{"compound": "indium gallium nitride In2Ga3N5", "space_group": "Cm", "system": "point defect V_{N}× (site 2 of 5), simulation box of 30 atoms", "method": "r²SCAN", "average outward breathing displacement of the defect's nearest neighbours [angstrom]": -0.024, "maximum atomic displacement in the host lattice [angstrom]": 0.294}
{"compound": "tantalum niobium selenide TaNbSe8", "space_group": "P422", "system": "(110) slab, 16.7-Å-thick slab", "method": "LDA", "work function Φ [eV]": 4.16}
{"compound": "SeTe7W4", "space_group": "P3m1", "system": "point defect V_{Te}× (site 6 of 7), vs. pure elements, 36 atoms/cell", "method": "r²SCAN+rVV10", "remark": "doubtful: it includes the strain energy of another functional's geometry", "formation enthalpy [eV]": 3.17}
{"compound": "S5Se3Sn4", "space_group": "Cm", "lab value": "SnS1.25Se0.75 (alloy, P-3m1): optical gap = 1.71 eV (300 K, piezoreflectance)", "method": "HSEsol", "calculated band gap [eV]": 1.15}
{"compound": "TaWN2", "space_group": "Imm2", "system": "(100) surface, 7.3 Å film", "method": "MACE-MPA-0 (machine-learned potential)", "surface energy γ [J m-2]": 2.19}
{"compound": "stishovite (O2Si)", "system": "(001) slab, 8.1-Å-thick slab", "lab value": "bulk O2Si (P42/mnm): optical gap = 8.75 eV (single crystal, 290 K, optical absorption threshold)", "method": "PW91", "calculated band gap [eV]": 2.48}
{"compound": "Mg5ZnO6", "space_group": "P2/m", "system": "N substituting for O (site 1 of 4), 1 in 12", "method": "PBE", "largest local magnetic moment (spin contribution) [μB]": 0.463}
{"compound": "Li4Mg2SiSn", "space_group": "Cmm2", "system": "point defect As_{Sn}, 1-in-4 replacement", "method": "PBEsol", "calculated energy gap between occupied and unoccupied states [eV]": 0.000}
{"compound": "TaSiC2", "space_group": "P3m1", "system": "(11-20) surface, 8.0 Å film", "method": "LDA", "remark": "doubtful: it includes the strain energy of another functional's geometry", "surface energy γ [J m-2]": 2.31}
{"compound": "orthorhombic Cl2Zn(100)", "system": "6.4-Å-thick slab", "method": "TPSS", "remark": "doubtful: it includes the strain energy of another functional's geometry", "surface energy γ [J m-2]": 0.10}
{"compound": "Sr2CuO4", "system": "(001) film, about 12 Å thick (on the ordered crystal's own axes)", "method": "PBEsol", "calculated band gap [eV]": 0.00}
{"compound": "Mo2C", "space_group": "Pbcn", "system": "(010) surface, 12.0 Å film", "lab value": "Mo2C (phase not stated): work function = 4.74 eV", "method": "LDA", "work function Φ [eV]": 4.46}
{"compound": "magnesium oxide MgO", "system": "(110)-oriented film, ~10 Å thick, outermost Mg replaced by Ni", "method": "r²SCAN", "E_vac − E_VBM [eV]": 5.42}
{"compound": "titanium tin sulfide TiSnS4", "space_group": "F222", "method": "PBE", "lattice parameter a [angstrom]": 6.960, "b [angstrom]": 6.967, "lattice parameter c [angstrom]": 12.10, "mass per unit volume [g/cm^3]": 3.338, "average nearest-neighbor distance ⟨dNN⟩ [angstrom]": 2.447, "avg. distance from Sn to its 6 NNs [angstrom]": 2.542}
{"compound": "vanadium tantalum carbide VTaC2", "space_group": "P4/mmm", "system": "(110) slab, 4.4-Å-thick slab", "method": "PBE", "average DOS within approximately ±0.2 eV of the Fermi level [states/eV per atom]": 0.501}
{"compound": "BaCaHfO6Ti", "space_group": "I-4", "method": "PBEsol+U", "remark": "doubtful: it includes the strain energy of another functional's geometry", "mixing energy relative to BaCaTi2O6 and BaCaHf2O6 in the I-42m structure [meV/atom]": 2.651}